formula, space group, case, experiment, theory, computed minimum direct energy gap [eV]
PbBr2, P-3m1, "sheet, 3 layers", "bulk PbBr2 (Pnma): optical gap 3.97 eV (8 K, polarized reflectance)", DFT-r2SCAN, 3.058
AlGa3N4, Cm, "(010) surface, 6.4 Å film", "AlGa3N4 (alloy, P63mc): band gap 3.95 eV (film, 106 nm, 300 K, spectroscopic ellipsometry)", HSE06@PBE, 3.177
CaMg₂Sb₂, "P-3m1, No. 164", -, -, DFT-HSE06, 2.112
rubidium hexafluoroantimonate (RbSbF₆), "R-3, No. 148", "(11-20) surface plane, film thickness 3.9 Å", -, DFT (LDA), 5.441
ordered Sn₀.₅Si₀.₅O₂, "P2₁/c, No. 14", "(010) surface plane, film thickness 6.8 Å", -, DFT-HSE06, 3.775
ordered AlAs₀.₅Sb₀.₅, "R3m, No. 160", "(11-20) surface plane, film thickness 12.7 Å", -, DFT-HSE06, 1.884
2H-WSSe, "P6₃mc, No. 186", "2D sheet, 3 layers thick", "WSSe (alloy, P63/mmc): optical gap 1.77 eV (1 layer, micro-photoluminescence peak)", HSE06@PBE, 0.944
MgZn₂Te₃, "P3m1, No. 156", "(11-20) surface plane, film thickness 4.4 Å", -, HSE06@PBE, 3.338
WTeS, "C2/m, No. 12", "2D sheet, 2 layers thick", -, HSE06@PBE, 1.573
CuPt-ordered Ga₀.₅In₀.₅As, "R3m, No. 160", "(11-20) surface plane, film thickness 6.2 Å", "Ga0.5In0.5As (alloy, F-43m): band gap 0.72 eV (polycrystal, 300 K, direct, n = 5e16 to 2.5e18 cm-3, photoconductivity)", DFT-HSE06, 1.280
wurtzite copper(I) chloride, -, "(11-20) surface plane, film thickness 3.7 Å", bulk CuCl (F-43m): band gap 3.4 eV (direct), DFT-PBEsol, 1.654
t-hafnium oxide, -, "(100) surface plane, film thickness 3.6 Å", bulk HfO2 (phase not stated): smallest direct gap 5.9 eV, rev-vdW-DF2, 3.821